alpha-gallium mononitride, -3% uniaxial strain parallel to [0001] / GGA-PBE / energy relative to the unstrained cell 11.45 meV/atom / uniaxial stress, positive in tension -10.18 GPa
AlSb (F-43m), +1.5% biaxial strain in the (110) plane / PET-MAD-S 1.6 (machine-learned potential) / energy relative to the unstrained cell 4.150 meV/atom / mean in-plane stress, positive in tension 1.495 GPa
TiBr2 (Fm-3m) / MACE-MPA-0 (machine-learned potential) / volume 24.7 Å³/atom
Hf2Au (I4/mmm), +1.6% biaxial strain in the (001) plane / r²SCAN / resistivity times mean free path, ρλ (in the basal plane) 19.82 10⁻¹⁶ Ω m² / resistivity times mean free path, ρλ (along c) 33.28 10⁻¹⁶ Ω m² / energy relative to the unstrained cell 5.071 meV/atom / mean in-plane stress, positive in tension 2.407 GPa
zinc-blende AlAs (F-43m) / GW (G0W0 from PBE) / theoretical smallest direct gap 2.970 eV; vs observed: smallest direct gap = 2.95 eV (cubic)
ordered Mg0.5Zn0.5O (R3m), +0.75% isotropic strain within the (0001) plane / GGA-PBEsol / elastic constant C33 211.2 GPa / elastic constant C44 37.57 GPa / energy relative to the unstrained cell 0.693 meV/atom / mean in-plane stress, positive in tension 1.870 GPa / Poisson's ratio (Hill average) 0.349 / longitudinal speed of sound in a polycrystal 6.603 km/s
AlB2-type HfB2 (P6/mmm) / MS2 / density of states within about 0.4 eV of the Fermi level 0.092 states/eV per atom
Cu3Au-type TaIr3 / optB88-vdW / energy of formation -0.70 eV/atom
zeta′-Au5Sn, +1.6% uniaxial strain parallel to [0001] / GGA-PBEsol / volume 18.0 Å³/atom; vs observed: unstrained Au5Sn (R32): volume = 17.88 Å³/atom (diffraction)
GaAlO3 (R3m) / LDA (remark: doubtful: it relaxed to a cell whose proportions differ from the given one's by over 8%) / mean electron mass 0.32 m_e
villiaumite (sodium fluoride) / GGA-PBEsol / theoretical smallest direct gap 6.181 eV; vs observed: band gap = 11.5 eV
Ta3Al5 (P4/mmm) / GGA-PBEsol / volume 16.0 Å³/atom
wolframite-type zinc tungsten oxide / r²SCAN / volume 11.0 Å³/atom; vs observed: volume = 11.07 Å³/atom (293 K, diffraction)
GaAl2N3 (I4/mmm), -2.25% biaxial strain in the (100) plane, other dimensions held / PBE0@PBE / theoretical band gap 5.08 eV; vs observed: GaAl2N3 (alloy, P63mc): band gap = 4.87 eV (film, optical transmittance and reflectance)
AgAl3 (I4/mmm) / EAM (force field) / volume 16.7 Å³/atom
Ta3Sn (Pm-3n) / LDA / volume 17.7 Å³/atom; vs observed: volume = 18.36 Å³/atom (diffraction)